copper indium telluride (CuInTe2) in I-42d, +2% equibiaxial strain in (001) by hybrid DFT (HSE06) => atomic volume 31.0 A^3/atom [lab value: unstrained CuInTe2 (I-42d): volume 29.33 Å³/atom (diffraction)]
TiCoSi in F-43m by WC => density of states N(E) averaged over approximately E_F ± 0.2 eV 1.895 states/eV per atom, mean carrier speed at the Fermi energy 1.494 10⁵ m/s
Cu4ScAs2 in P42/mnm by DFT (PBEsol) => atomic volume 14.2 A^3/atom
PtBa2LiO6 in P4/mmm, P4/mmm chemical order, 33% hetero-pairs by DFT (r2SCAN) => density of states N(E) averaged over approximately E_F ± 0.4 eV 0.883 states/eV per atom, energy difference ΔE with respect to the Fm-3m ordered configuration 247.9 meV/atom
cubic perovskite barium bismuthate, pressure: 16 GPa by LAK => atomic volume 15.5 A^3/atom [lab value: BaBiO3 (C2/m) at ambient pressure: volume 16.35 Å³/atom (diffraction)]
Ga2CoO6 in Pnnm, FM state by optB88-vdW (remark: doubtful: it includes the strain energy of another functional's geometry) => formation enthalpy -1.32 eV atom⁻¹
HgZnPb2Te4 in P2/m, pressure: 4.5 GPa by hybrid DFT (HSE06) => theoretical band gap 0.00 eV
Mg2PN3 in Cmce by WC (remark: doubtful: it includes the strain energy of another functional's geometry) => formation enthalpy -1.04 eV atom⁻¹
Cu2Ni5V in I4/mmm, -1.2% equibiaxial strain in (001) by DFT (r2SCAN) => ε_⊥ (normal to the (001) plane) 1.655 %
Ti2Co4AgIr in P4/mmm by MACE-MPA-0 (machine-learned potential) (remark: without LO-TO splitting) => maximum zone-center phonon frequency (no LO-TO splitting) 262 cm⁻¹
Zr3S3Se2Te in P3m1, +0.8% biaxial strain in the (0001) plane by rev-vdW-DF2 => theoretical band gap 0.00 eV
HfTi2VO8 in C222, +0.8% biaxial strain in the (100) plane by hybrid DFT (HSE06) => maximum site-projected spin moment 0.953 Bohr magnetons